Simulation summary

Q: What does vdW-DF-cx give for Li₂RbSbBr₆ (R3̄, rhombohedral) ((0001) biaxial strain, ε = -0.8%) (remark: without LO-TO splitting)?
A: The highest zone-center phonon is 318 cm⁻¹.

Q: What does r2SCAN give for MoZrN (P4/nmm, tetragonal) (remark: without LO-TO splitting)?
A: The highest zone-center phonon is 554 cm⁻¹.

Q: What does PBEsol give for Ba₆Se₃TeS₂ (C2/m, monoclinic) (remark: without LO-TO splitting)?
A: The highest zone-center phonon is 181 cm⁻¹.

Q: What does PBEsol give for Zn₂Ru₄NbGe (P4/mmm, tetragonal) (remark: without LO-TO splitting)?
A: The highest zone-center phonon is 263 cm⁻¹.

Q: What does r2SCAN give for Sr2Ag (Pnnm) (at 1 GPa) (remark: without LO-TO splitting)?
A: The highest zone-center phonon is 134 cm⁻¹.

Q: What does PBEsol give for Sr₂ZnPBi (P2₁/m, monoclinic) (remark: without LO-TO splitting)?
A: The highest zone-center phonon is 363 cm⁻¹.

Task: estimate the PBEsol result for HfCoGe2 (P4/nmm) (+1.5% biaxial strain in the (110) plane) (remark: without LO-TO splitting).
Answer: highest zone-center phonon 307 cm⁻¹

Q: What does PET-OMat-S (machine-learned potential) give for NbHfZrN₃ (P3m1, trigonal) ((0001) biaxial strain, ε = -1.5%) (remark: without LO-TO splitting)?
A: The highest zone-center phonon is 527 cm⁻¹.

Task: estimate the rVV10 result for Zr₃SnSSe₇ (P3m1, trigonal) (remark: without LO-TO splitting).
Answer: highest zone-center phonon 292 cm⁻¹

Task: estimate the PET-MAD-S 1.6 (machine-learned potential) result for Zn₃Ca₂S₅ (R3m, rhombohedral) (remark: without LO-TO splitting).
Answer: highest zone-center phonon 375 cm⁻¹

Q: What does rev-vdW-DF2 give for Mg3Y (Pm-3m) (remark: without LO-TO splitting)?
A: The highest zone-center phonon is 225 cm⁻¹.

Task: estimate the HSE12s result for dhcp Pd (P6₃/mmc, hexagonal) (-0.8% axial strain in the [112̄0] direction) (remark: without LO-TO splitting).
Answer: highest zone-center phonon 217 cm⁻¹

Task: estimate the MACE-MPA-0 (machine-learned potential) result for NiRhWV (Pmmm, orthorhombic) (remark: without LO-TO splitting).
Answer: highest zone-center phonon 231 cm⁻¹

Task: estimate the PET-OMat-S (machine-learned potential) result for Al₃Ga₃P₂Sb₄ (P3m1, trigonal) (+1.5% axial strain in the [112̄0] direction) (remark: without LO-TO splitting).
Answer: highest zone-center phonon 404 cm⁻¹

Task: estimate the HSE06 result for InSnSb (P3m1) (remark: without LO-TO splitting).
Answer: highest zone-center phonon 128 cm⁻¹

Task: estimate the PET-MAD-S 1.6 (machine-learned potential) result for Al₄MgSr (P6/mmm, hexagonal) (+1% axial strain in the [112̄0] direction) (remark: without LO-TO splitting).
Answer: highest zone-center phonon 316 cm⁻¹

Task: estimate the PBEsol result for MgCN₂ (R3̄m, rhombohedral) (-2% axial strain in the [112̄0] direction) (remark: without LO-TO splitting).
Answer: highest zone-center phonon 2153 cm⁻¹

Experiment gives ZrO2 (monoclinic, P21/c) a highest zone-centre phonon of 753 cm⁻¹ (powder, Raman spectroscopy).
Q: What does LDA give for cubic ZrO2 (Fm-3m) (remark: without LO-TO splitting)?
A: The highest zone-center phonon is 592 cm⁻¹.

Task: estimate the LDA result for AuNi3 (Pm-3m) (remark: without LO-TO splitting).
Answer: highest zone-center phonon 268 cm⁻¹

Q: What does r2SCAN give for ZnNa₃F₆ (R3, rhombohedral) (at the lattice parameters of Na₃HgF₆) (remark: without LO-TO splitting)?
A: The highest zone-center phonon is 409 cm⁻¹.

Task: estimate the PBEsol result for InAl2SbAs2 (Immm) (remark: without LO-TO splitting).
Answer: highest zone-center phonon 249 cm⁻¹

Task: estimate the PBEsol result for ordered Ba₀.₅Sr₀.₅CaGe (Pmn2₁, orthorhombic) (remark: without LO-TO splitting).
Answer: highest zone-center phonon 190 cm⁻¹

Q: What does r2SCAN give for K2CuBi (Cmcm) (remark: without LO-TO splitting)?
A: The highest zone-center phonon is 218 cm⁻¹.

Task: estimate the PBEsol result for WPd2 (I4/mmm) (remark: without LO-TO splitting).
Answer: highest zone-center phonon 219 cm⁻¹

Task: estimate the PBEsol result for RuGa2 (Fddd) (at 4.5 GPa) (remark: without LO-TO splitting).
Answer: highest zone-center phonon 310 cm⁻¹

Q: What does r2SCAN give for Sn₂Pb₃Se₅ (Immm, orthorhombic) (remark: without LO-TO splitting)?
A: The highest zone-center phonon is 148 cm⁻¹.

Task: estimate the AM05 result for Li2BaSrSb2 (P-3m1) (on the lattice of Li2BaCaSb2) (remark: without LO-TO splitting).
Answer: highest zone-center phonon 368 cm⁻¹

Task: estimate the HSE06 result for Rh₂LaB₂O (I4/mmm, tetragonal) ([110], [001] shear strain component = +1.5%) (remark: without LO-TO splitting).
Answer: highest zone-center phonon 636 cm⁻¹

Task: estimate the SevenNet-0 (machine-learned potential) result for ordered Al₁.₅In₀.₅S₂Se (Cm, monoclinic) (remark: without LO-TO splitting).
Answer: highest zone-center phonon 426 cm⁻¹

Q: What does PBEsol give for ordered CuGa₀.₅Al₀.₅Te₂ (I4̄, tetragonal) (remark: without LO-TO splitting)?
A: The highest zone-center phonon is 301 cm⁻¹.

Q: What does r2SCAN give for ordered Si₀.₅Sn₀.₅O₂ (P2₁/c, monoclinic) (remark: without LO-TO splitting)?
A: The highest zone-center phonon is 850 cm⁻¹.

Task: estimate the MACE-MPA-0 (machine-learned potential) result for HfAl₂SrO₆ (R3, rhombohedral) (remark: without LO-TO splitting).
Answer: highest zone-center phonon 713 cm⁻¹